Experimentally, AlLaO3 (R-3c) has a bulk modulus of 195.8 GPa (average of Carpenter et al.'s measured elastic constants). rhombohedral AlLaO3 was studied in HSE06, where its bulk modulus equals 200 GPa.
In experiments on AlSb (F-43m), the bulk modulus is 59.2 GPa (298 K, adiabatic). AlSb (space group F-43m) was studied in revPBE+D3, where its bulk modulus equals 57 GPa.
In the lab, BeAlSiO5H (P21/c) shows a bulk modulus of 159 GPa (euclase, single crystal, isothermal, pressure derivative assumed 4, static compression). Within r²SCAN+D3, euclase (BeAlSiO5H) is found to have a bulk modulus of 159 GPa.
When SnS2 (P-3m1) is measured, the bulk modulus is 27.9 GPa. 2H-SnS2 (space group P-3m1) was studied in optB88-vdW, where its bulk modulus equals 34 GPa.
Experiment gives ScF3 (Pm-3m) a bulk modulus of 60 GPa (powder, high-pressure diffraction in silicone oil). ReO3-type ScF3 was studied in MS2, where its bulk modulus equals 96 GPa.
gamma-Ni31Si12 was studied in RPBE, where its bulk modulus equals 185 GPa.
In the lab, Co3O4 (Fd-3m) shows a bulk modulus of 190.5 GPa (polycrystal, 295 K, resonant ultrasound spectroscopy). Within PBEsol, cubic Co3O4 is found to have a bulk modulus of 232 GPa.
Measurements on Al2BeO4 (Pnma) find a bulk modulus of 242 GPa (olivine, single crystal, 300 K, isothermal, K' fixed at 4, natural sample, high-pressure X-ray diffraction). olivine-type Al2BeO4 was studied in PET-OMAD, Reuss's bound at 300 K, on a structure that the potential relaxed and DFT didn't, where its bulk modulus equals 208 GPa.
When TaKO3 (Pm-3m) is measured, the bulk modulus is 230 GPa. cubic perovskite TaKO3 was studied in B3LYP, where its bulk modulus equals 201 GPa.
Experimentally, V2Ta (Fd-3m) has a bulk modulus of 194 GPa (resonant ultrasound spectroscopy). Within vdW-DF-cx, C15 V2Ta is found to have a bulk modulus of 210 GPa.
When Er (P63/mmc) is measured, the bulk modulus is 44.4 GPa (hcp, 300 K). Within PET-OMat, Reuss's bound at 300 K, on a structure that the potential relaxed and DFT didn't, Er (space group P63/mmc) is found to have a bulk modulus of 37 GPa.
As measured, FeCO3 (R-3c) has a bulk modulus of 117 GPa (calcite structure, powder, 300 K, high-pressure XRD). siderite (FeCO3) was studied in r²SCAN+D3 (remark: D3 may have made this false), where its bulk modulus equals 129 GPa.
Within r²SCANh, Reuss's bound, as under hydrostatic pressure, TlSe-type InTlSe2 is found to have a bulk modulus of 28 GPa.
As measured, ZnTm (Pm-3m) has a bulk modulus of 70.7 GPa (300 K). ZnTm (space group Pm-3m) was studied in AM05, where its bulk modulus equals 71 GPa.
In experiments on FeSe2 (Pnnm), the bulk modulus is 121.6 GPa (marcasite type (ferroselite), single crystal, 298 K, second-order Birch-Murnaghan fit to 46 GPa, X-ray diffraction under pressure). marcasite-type FeSe2 (space group Pnnm) was studied in LDA, where its bulk modulus equals 149 GPa.
Within PBE0, Bi2Ge3O9 (space group P63/m) is found to have a bulk modulus of 39 GPa.
When LiBr (Fm-3m) is measured, the bulk modulus is 23.56 GPa (rocksalt, 298 K, isothermal, from compiled elastic constants). B1 LiBr was studied in HSE06+D3, where its bulk modulus equals 32 GPa.
When RhCeAs (Pnma) is measured, the bulk modulus is 70 GPa (250 K, synchrotron powder XRD in a diamond anvil cell to 2.5 GPa). Within revPBE+D3, RhCeAs (space group Pnma) is found to have a bulk modulus of 132 GPa.
In the lab, AlFe (Pm-3m) shows a bulk modulus of 152 GPa (B2). B2 AlFe was studied in r²SCAN+D3, Reuss's bound, as under hydrostatic pressure, where its bulk modulus equals 102 GPa.
In experiments on NaCl (Fm-3m), the bulk modulus is 23.8 GPa (302 K, ultrasonic). Within HSE06, rock-salt NaCl is found to have a bulk modulus of 25 GPa.
Experimentally, CoSi (P213) has a bulk modulus of 207 GPa. Within r²SCAN0, B20 CoSi is found to have a bulk modulus of 216 GPa.
When ZnGeP2 (I-42d) is measured, the bulk modulus is 79 GPa (energy-dispersive x-ray diffraction in a diamond anvil cell). Within LDA, chalcopyrite ZnGeP2 (space group I-42d) is found to have a bulk modulus of 89 GPa.
Measurements on NdPO4 (P21/c) find a bulk modulus of 127 GPa (polycrystal). Within r²SCAN+rVV10, NdPO4 (space group P21/c) is found to have a bulk modulus of 132 GPa.
In the lab, KCN (cubic, Fm-3m) shows a bulk modulus of 14.3 GPa (single crystal, 298 K, derived from single-crystal elastic constants). KCN (space group Pmmn) was studied in LDA, where its bulk modulus equals 22 GPa.
When NiO (Fm-3m) is measured, the bulk modulus is 191 GPa. Within HSEsol, NiO (space group Fm-3m) is found to have a bulk modulus of 232 GPa.
As measured, Ti (P63/mmc) has a bulk modulus of 108.4 GPa (α (hcp), 293 K). Within r²SCAN, Reuss's bound at 300 K, alpha-Ti (space group P63/mmc) is found to have a bulk modulus of 114 GPa.
In experiments on KNbO3 (orthorhombic, Amm2), the bulk modulus is 143 GPa (300 K, isothermal, Murnaghan fit to 12 GPa, high-pressure X-ray diffraction). Within revPBE, KNbO3 (space group Pm-3m) is found to have a bulk modulus of 166 GPa.
Measurements on Al (Fm-3m) find a bulk modulus of 75.5 GPa (293 K). Within LAK, Al (space group Fm-3m) is found to have a bulk modulus of 97 GPa.
When BeTe (F-43m) is measured, the bulk modulus is 66.8 GPa. zinc-blende BeTe was studied in r²SCAN+D3, where its bulk modulus equals 61 GPa.
In the lab, TbN (Fm-3m) shows a bulk modulus of 176 GPa (high-pressure X-ray powder diffraction to 43 GPa). Within PBE, rock-salt TbN is found to have a bulk modulus of 159 GPa.
Experimentally, MgTiO3 (R-3) has a bulk modulus of 161 GPa (single crystal, high-pressure single-crystal X-ray diffraction). Within PBE, under hydrostatic pressure, geikielite (MgTiO3) (space group R-3) is found to have a bulk modulus of 158 GPa.
Experiment gives NaSi3BO8 (P-1) a bulk modulus of 68.7 GPa (triclinic feldspar, B ordered in T1o, high-pressure powder X-ray diffraction). reedmergnerite (NaSi3BO8) (at the r2SCAN geometry) was studied in AFQMC, under hydrostatic pressure (remark: in a supercell of 26 atoms, carried to the infinite crystal by the RPA), where its bulk modulus equals 65 GPa.